Simulation summary

crystal, symmetry, case, theory, remark, electron affinity [eV], measured
monoclinic ZrS2Br2, #12, "two-dimensional crystal, layer count 2", rVV10, -, 4.7, -
InAlAsSb, R3m, "(11-20) surface, 10.8 Å film", HISS, -, 4.0, -
(010)-oriented orthorhombic Pb2CdSe2Te surface, #71, 12.1 Å slab, optB86b-vdW, -, 4.3, -
(11-20)-oriented trigonal Mg2HgZnS4 surface, #156, 9.9 Å slab, r2SCAN, -, 3.9, -
SnPt3S2Se6, -, two-dimensional crystal, HSEsol+SOC, doubtful, 4.5, -
In3Ga3STe5, -, "Te_S^{0} defect in a sheet, simulation box of 60 atoms", r2SCAN-L, doubtful, 3.8, -
(010)-oriented orthorhombic GaNbO4 surface, #30, 9.3 Å slab, HSE06, -, 5.0, -
(11-20)-oriented rhombohedral SrPdF6 surface, #166, 10.9 Å slab, optB88-vdW, -, 6.7, -
(110)-oriented monoclinic K2OsBr6 surface, #12, 11.7 Å slab, r2SCAN, -, 5.2, -
(100)-oriented tetragonal Li2BaSiTe4 surface, #121, 3.7 Å slab, r2SCAN, -, 3.5, -
RbLiCl2, P4/nmm, "(100) surface, 11.8 Å film", r2SCAN+rVV10, -, 1.0, -
AlB3N4, R3m, "(11-20) surface, 4.0 Å film", r2SCAN, -, 4.1, -
(11-20)-oriented rhombohedral ordered MgSe0.25Te0.75 surface, #160, 11.2 Å slab, MS0, -, 3.0, -
HfSn2S3Se3, -, "Pb substituting for Sn (next to 4 S and 2 Se) in a sheet, 10% Pb", PBEsol, -, 5.8, -
(010)-oriented orthorhombic CdHg2S2Se surface, #36, 3.6 Å slab, HSE06, -, 3.9, -
(100)-oriented tetragonal ordered InP0.8As0.2 surface, #82, 9.3 Å slab, PBEsol, -, 3.8, -
(11-20)-oriented rhombohedral ordered Hg0.5Zn0.5O surface, #166, 8.0 Å slab, PBEsol, -, 4.4, -
(10-10)-oriented rhombohedral Pb4S2SeTe surface, #166, 5.0 Å slab, PBEsol, -, 4.0, -
(010)-oriented orthorhombic Cd3STe2 surface, #44, 13.3 Å slab, mTASK, -, 3.1, -
monoclinic RhSbSe4, #12, "two-dimensional crystal, layer count 3", HSE06+D3, -, 4.9, -
(11-20)-oriented rhombohedral Pb4SSe2Te surface, #160, 10.8 Å slab, revTPSS, -, 3.8, -
Pb3CdSSe3, -, sheet, PBEsol, doubtful, 3.6, -
(110)-oriented tetragonal AgBSe2 surface, #122, 8.0 Å slab, r2SCAN+D3(BJ)-ATM, -, 3.6, -
(010)-oriented orthorhombic ordered Cs0.5K0.5C surface, #62, 11.7 Å slab, HSE06, -, 0.7, -
(110)-oriented triclinic V2AgO6 surface, #2, 9.9 Å slab, PBEsol+U, -, 6.5, -
(101)-oriented tetragonal Cu2ZrF8 surface, #97, 14.1 Å slab, r2SCAN, -, 6.9, -
hexagonal MoTe2, #187, "two-dimensional crystal, layer count 4", PBEsol, -, 3.9, "MoTe2 (P63/mmc): electron affinity 4.14 eV (film, 5.6 nm, UPS valence edge combined with the Tauc gap)"
(110)-oriented tetragonal ordered PbS0.6Se0.4 surface, #139, 9.0 Å slab, PBEsol, -, 3.6, -
(001)-oriented monoclinic MgZrTiO5 surface, #12, 10.2 Å slab, r2SCAN, -, 3.6, -
Sr4CaO5, I4/m, "(110) surface, 11.3 Å film", vdW-DF, -, 0.4, -
(110)-oriented tetragonal ordered Hf0.5Zr0.5O2 surface, #141, 7.1 Å slab, PBEsol, -, 2.1, -
(010)-oriented orthorhombic GaAl2B2N5 surface, #44, 14.3 Å slab, PBEsol, -, 2.2, -